Simulation summary

| Crystal | Symmetry | Case | experimental value | Method | Remark | Result |
|---|---|---|---|---|---|---|
| FeCr3Mo2 | R-3m | - | - | r2SCAN | - | volume per atom 12.6 Å3/atom |
| (1 1 0) Al2Au2U surface | Cmme | 8.5 Å thick film | - | PBEsol | not the ground state; doubtful: differences from other cells or methods may come from unequal k-meshes, smearings or other settings | maximum local spin moment 2.463 μB |
| cadmium iodide | P-3m1 | 2D form, number of layers: 1 | - | rVV10 | - | electron band mass 0.48 m0 |
| Pd4MgBa2Sb3 | P-4m2 | neutral Sb antisite on the Pd site (Sb_Pd) (site 1 of 3), 40 atoms/cell | - | HSEsol | - | DOS within ~0.4 eV of EF 0.337 states/eV per atom |
| manganese telluride | I-4m2 | - | MnTe (P63/mmc): ordered moment 4.62 μB (for Mn, at 2 K, by neutron diffraction, on a single crystal); MnTe (hexagonal, P63/mmc): optical gap 1.25 eV (300 K, optical absorption and reflection) | HSEsol | - | theoretical largest energy gap near the Fermi level 2.786 eV; theoretical gap between the highest occupied and lowest unoccupied levels 2.786 eV; maximum local spin moment 4.577 μB |
| ordered BaSe0.5Te0.5 | Pmmn | - | - | MS-B86bl | - | theoretical largest energy gap near the Fermi level 2.054 eV; theoretical gap between the highest occupied and lowest unoccupied levels 2.054 eV |
| Ni3Fr2S4 | Fmmm | - | - | r2SCAN | - | a-axis lattice constant 5.938 Å; unit-cell parameter b 10.11 Å; c-axis lattice parameter 15.46 Å; D_calc 5.372 g cm⁻³; average nearest-neighbor distance 2.500 Å; minimum interatomic distance 2.204 Å |
| NaBiZr2O6 | R3 | N substituting for O (4-fold site), 1 in 18 | - | N12 | - | net magnetic moment of the simulation cell (spin only) 1 μB; maximum local spin moment 0.595 μB |
| (0 1 0) NiHfP surface | Pnma | 3.7 Å thick film | - | rev-vdW-DF2 | - | work function 4.53 eV |
| BaBrI | P-62m | - | - | AM05 | - | K0 28 GPa |
| Mo6NbTi | Amm2 | neutral vacancy on the Mo sublattice (V_Mo) (site 1 of 4), 32 atoms/cell | - | PBEsol | - | DOS within ~0.4 eV of EF 0.754 states/eV per atom |
| (0 0 1) Al3Mo5 surface | I4/mcm | 8.8 Å thick film | - | PBEsol | - | surface energy per unit area 2.51 J m⁻² |
| (1 0 0) Ga3IrLa surface | I4mm | 8.6 Å thick film | - | r2SCAN | - | surface energy per unit area 1.19 J m⁻² |
| TiPtSe4 | C2/m | - | - | r²SCAN+rVV10+SOC | - | theoretical min. direct gap 0.610 eV |
| GaPt2SrGe | P4/nmm | neutral vacancy on the Pt sublattice (V_Pt) (4-fold site), 30-atom cell, chemical potentials of the pure elements | - | r2SCAN | - | formation energy E_f 1.21 eV |
| Zr3Au2Al | Fd-3m | Ti substituting for Zr, 1 in 12 | - | SevenNet-0 (machine-learned potential) | - | substitution energy 0.32 eV |
| (1 0 0) ordered Cd0.2Hg0.8Te surface | Imm2 | 9.2 Å thick film | - | HSE06 | - | E_vac − E_VBM 5.43 eV |
| Hf3S5Te | P3m1 | substitutional Sb impurity at the Te site (Sb_Te), site fraction 1/4 | - | r²SCAN+D3(BJ) | - | DOS within ~0.4 eV of EF 0.180 states/eV per atom |
| HfZr2N | Cmc21 | neutral Hf vacancy, 32-atom cell | - | N12 | - | DOS within ~0.4 eV of EF 0.782 states/eV per atom |
| Cr2ScRbO8 | C2/m | neutral interstitial H (H_i), 48 atoms/cell | - | DD-RSH-CAM | doubtful | theoretical largest energy gap near the Fermi level 5.280 eV |
| In3ZnAsSe4 | P1 | substitutional Ge impurity at the In site (Ge_In) (site 2 of 3), site fraction 1/12 | - | r²SCAN+D3(BJ)-ATM | doubtful: it includes the strain energy of another functional's geometry | substitution energy 1.83 eV |
| TaNbSi | Fmmm | Mo substituting for Ta, 1 in 12 | - | PBEsol | - | substitution energy 0.40 eV |
| Cr4MoNb | F-43m | substitutional vanadium impurity at the Mo site, site fraction 1/4 | - | r2SCAN | - | a-axis lattice constant 6.830 Å; doped-site bond distance d_avg, averaged over the 16 nearest neighbours 2.850 Å; relative change in mean atomic volume -0.501 % |
| Al4Zn3La2Mg | C222 | substitutional Ga impurity at the Al site (Ga_Al) (site 1 of 3), site fraction 1/12 | - | r2SCAN | - | DOS within ~0.4 eV of EF 0.313 states/eV per atom |